Calculated properties

TiTaVSi6 [P2], +1% uniaxial strain along [010]; PBEsol; mean atomic volume 13.7 Å³ per atom
trigonal Mo<sub>2</sub>WO<sub>9</sub> [P-3m1], at 5 GPa; PBEsol; mean atomic volume 13.4 Å³ per atom
orthorhombic BaSrZr<sub>2</sub>O<sub>6</sub> [Imm2], -1% biaxial strain in the (010) plane; PBEsol; mean atomic volume 14.0 Å³ per atom
orthorhombic Al<sub>3</sub>NAs<sub>2</sub> [Imm2]; revPBE; mean atomic volume 18.7 Å³ per atom
orthorhombic Co<sub>3</sub>Pd<sub>3</sub>In<sub>2</sub>Bi<sub>2</sub> [Pmm2], +2% biaxial strain in the (010) plane; PBEsol; mean atomic volume 18.2 Å³ per atom
hexagonal CaPd<sub>5</sub> [P6/mmm]; rVV10; mean atomic volume 18.7 Å³ per atom; vs expt.: volume 16.15 Å³/atom (diffraction)
HfAl [Pmma]; PBEsol; mean atomic volume 18.3 Å³ per atom
orthorhombic VNbO<sub>4</sub> [Cmmm], +1% uniaxial strain along [010]; PBE; mean atomic volume 11.2 Å³ per atom
NiAs3O9 [Cc]; PBE+U; mean atomic volume 13.9 Å³ per atom
cubic LiWO<sub>3</sub> [Pm-3m]; LDA; mean atomic volume 11.2 Å³ per atom
orthorhombic CdZn<sub>9</sub> [Amm2], at 10 GPa; r2SCAN; mean atomic volume 13.7 Å³ per atom
TaSbV2O10 [P4], -1.6% biaxial strain in the (001) plane; PBEsol; mean atomic volume 12.3 Å³ per atom